Simulation summary

Task: estimate the PET-OMAD-S+D3(BJ) (machine-learned potential) result for WMo3S3Se5 (P3m1) (+2.4% biaxial strain parallel to (0001)).
Answer: volume 18 Å³ per atom

Q: What does r²SCAN give for BaLa2TiO6 (R32) (at 8 GPa)?
A: The volume is 16 Å³ per atom.

Q: What does r²SCAN give for Au4PbSnP4 (Amm2) (P = 4 GPa)?
A: The volume is 20 Å³ per atom.

Q: What does PBEsol give for AuCuSb (Pmm2) (-1% biaxial strain parallel to (001))?
A: The volume is 18 Å³ per atom.

Task: estimate the vdW-DF-C09 result for In7GaZrSe7 (P3m1).
Answer: volume 28 Å³ per atom

Q: What does r²SCAN give for TaNbS5 (P2/m)?
A: The volume is 25 Å³ per atom.

Q: What does PET-OMAD-S (machine-learned potential) give for ScInN2 (R-3m) (-1% biaxial strain in the (0001) plane)?
A: The volume is 12 Å³ per atom.

Task: estimate the PBE result for Pb2HfZrO6 (P4/mmm).
Answer: volume 15 Å³ per atom

Q: What does MACE-MPA-0 (machine-learned potential) give for HfZr2Ni3Al3 (Amm2) (+4.5% biaxial strain parallel to (001))?
A: The volume is 17 Å³ per atom.

Q: What does PBEsol give for ThSb (Pm-3m)?
A: The volume is 28 Å³ per atom.
Measurements on ThSb (Fm-3m) find a volume of 31.52 Å³/atom (diffraction).

Q: What does PBE+D3(BJ) give for diamond-cubic Ge?
A: The volume is 23 Å³ per atom.
Experiment gives it a volume of 22.64 Å³/atom (298 K, diffraction).

Q: What does MACE-MPA-0 (machine-learned potential) give for YNbO4 (P-4m2) (P = 12 GPa)?
A: The volume is 11 Å³ per atom.
Experiment gives YNbO4 (C2/c) at ambient pressure a volume of 12.36 Å³/atom (diffraction).